Simulation summary

Compound  Space group  Case  Functional  V/N [Å³ per atom]  observed
AlSI  P2$_1$/m  -  rev-vdW-DF2  29.8  -
TlAlPAs  I41md  -  MS-PBEl  20.8  -
C$_2$H$_6$Br$_5$SeTa  Cmc2$_1$  external pressure of 4 GPa  r2SCAN+D3(BJ)  16.4  -
Na2ZnSiTe4  I-4  -  r²SCAN  32.8  -
hexagonal lanthanum sesquioxide  -  -  PET-MAD-S 1.6+D3(BJ) (machine-learned potential)  16.1  La2O3 (Ia-3): volume 18.62 Å³/atom (diffraction)
Cu$_2$In$_3$Si$_2$  C2/m  -  GGA-PBEsol  18.3  -
RbNa$_3$Ga$_4$H$_4$  Pm  -  GGA-PBEsol  19.5  -
rock-salt LaN  Fm-3m  -  HSE  18.5  volume 18.62 Å³/atom (diffraction)
Pd$_3$ZnO$_6$  Cmmm  uniaxial strain ε = -1.5% along [010]  HSE  10.8  -
SrPtZn$_4$  P$\bar{6}$m2  -  GGA-PBEsol  17.9  -
Cs$_2$LiYI$_6$  Fm$\bar{3}$m  -  GGA-PBEsol  41.0  -
Ga$_3$In$_4$As$_4$Sb$_3$  R3m  external pressure of 2 GPa  r²SCAN  27.7  -